Simulation summary

At the DFT-PBEsol level, InPd [Pm-3m] shows a ρ of 10.73 g/cm³, an average distance from each atom to its closest neighbor of 2.812 Å, a cell length a of 3.247 Å and an In-site bond length averaged over the 8 nearest neighbours of 2.812 Å. Experimentally, InPd (Pm-3m) has a = 3.249 Å (B2).
At the MACE-MPA-0 (machine-learned potential) level, Pt [Fm-3m] (+2.4% biaxial strain in the (001) plane, other dimensions held) shows an E_strain of 27.26 meV atom⁻¹ and an average in-plane normal stress (+ tensile, − compressive) of 10.96 GPa.
According to HSE06@PBE, Na4H3I [Pm-3m] has a calculated energy band gap of 3.87 eV.
According to DFT-PBEsol, Si2GeSn [Pmm2] has a cell length a of 4.052 Å, a cell length b of 4.074 Å, a lattice parameter c of 5.779 Å, a ρ of 4.309 g/cm³, an average distance from each atom to its closest neighbor of 2.446 Å and a shortest Ge–X distance (X in the first shell) of 2.430 Å.
According to DFT (LDA), fluorite-type LaH2 [Fm-3m] (+2% biaxial strain in the (001) plane) (remark: without LO-TO splitting) has a top zone-centre optical mode of 969 1/cm.
According to DFT-PBEsol, MgAgAs-type LuNiSb has a cell volume per atom of 19.7 Å³/atom. When it is measured, the volume is 20.04 Å³/atom (diffraction).
According to GFN1-xTB (tight binding), Ge has a cell volume per atom of 24.4 Å³/atom. Experimentally, it has a volume of 22.63 Å³/atom (diffraction).
At the SCAN level, GaN (-1% isotropic strain within the (0001) plane) shows a calculated E_g^dir of 2.290 eV. Experiment gives unstrained GaN (P63mc) a band gap of 3.39 eV (300 K).
At the DFT (r2SCAN) level, Hf2ZrCN2 [P-3m1] shows a calculated energy band gap of 0.00 eV.
According to DFT-PBE, GaAlN2 [R3m] (-0.5% uniaxial strain along [1-100]) has an E_strain of 0.225 meV atom⁻¹ and a uniaxial stress σ (positive in tension) of -1.453 GPa.
At the DFT (r2SCAN) level, Rb2PtSi2 [P-3m1] shows a calculated energy band gap of 0.18 eV.
At the PET-OMAD-S (machine-learned potential) level, TaW2 [I4/mmm] shows a bulk modulus of 251 GPa.
At the DFT (r2SCAN) level, NbVIr6 [Fm-3m] shows a density of states within about 0.4 eV of the Fermi energy of 0.490 states/eV per atom.
According to DFT-PBEsol, defect chalcopyrite CdGa2S4 [I-4] has a modulus of rigidity (Hill average) of 22.81 GPa, a VRH Young's modulus of 57.78 GPa, an elastic constant C11 of 60.14 GPa, an elastic constant C12 of 27.10 GPa, an elastic constant C13 of 34.66 GPa and an elastic constant C33 of 58.58 GPa.
According to DFT-PBEsol, NbFeSb half-Heusler has a cell length a of 5.888 Å, a ρ of 8.803 g/cm³, an average distance from each atom to its closest neighbor of 2.549 Å and a mean interatomic distance between iron and its 8 nearest neighbouring atoms of 2.549 Å. In experiments on NbFeSb (F-43m), a = 5.949 Å (polycrystal, 95.1% dense, X-ray diffraction).
According to DFT (r2SCAN), TaNbMoC2 [R3m] has a ρλ product along [001] of 7.405 10⁻¹⁶ Ω m².
At the DFT-PBEsol level, Y2C [R-3m] shows a cell volume per atom of 22.3 Å³/atom. In the lab, Y2C (R-3m) shows a volume of 22.71 Å³/atom (diffraction).
At the DFT-PBEsol level, NaCaAs [P4/nmm] (remark: without LO-TO splitting) shows a top zone-centre optical mode of 237 1/cm.
At the PET-MAD-S 1.6 (machine-learned potential) level, LiPGeO4 [I-4] shows a lowest q = 0 optical phonon frequency ν_opt (minus sign if imaginary) of -110.2 1/cm.
At the PET-OMat-S+D3(BJ) (machine-learned potential) level, Ba2PI [R-3m] (remark: doubtful) shows a κ_l,avg (300 K) of 1.855 W/mK, a 300 K lattice thermal conductivity (LTC) transverse to the c axis of 2.067 W/mK, a lattice thermal conductivity parallel to c (300 K) of 1.430 W/mK and a lattice thermal conductivity (κ_xx + κ_yy + κ_zz)/3 at 300 K with one isotope per element of 1.858 W/mK.
At the DFT (r2SCAN) level, TiMo [Pm-3m] shows a density of states within about 0.2 eV of the Fermi energy of 1.643 states/eV per atom, a mean magnitude of the group velocity on the Fermi surface of 4.413 10⁵ m/s, a directionally averaged bare plasma frequency of 8.741 eV and a ρ_0λ averaged over transport directions of 3.640 10⁻¹⁶ Ω m².
According to DFT-PBEsol, cubic Na2S (-2% isotropic strain within the (001) plane) has a cell volume per atom of 22.2 Å³/atom. Experimentally, unstrained Na2S (Fm-3m) has a volume of 23.39 Å³/atom (diffraction).
According to DFT (LDA), B2 YIn [Pm-3m] has a cell volume per atom of 24.5 Å³/atom. When it is measured, the volume is 27.65 Å³/atom (diffraction).
According to GW (G0W0@PBE), ScAlAs2 [P3m1] has a calculated energy band gap of 2.32 eV.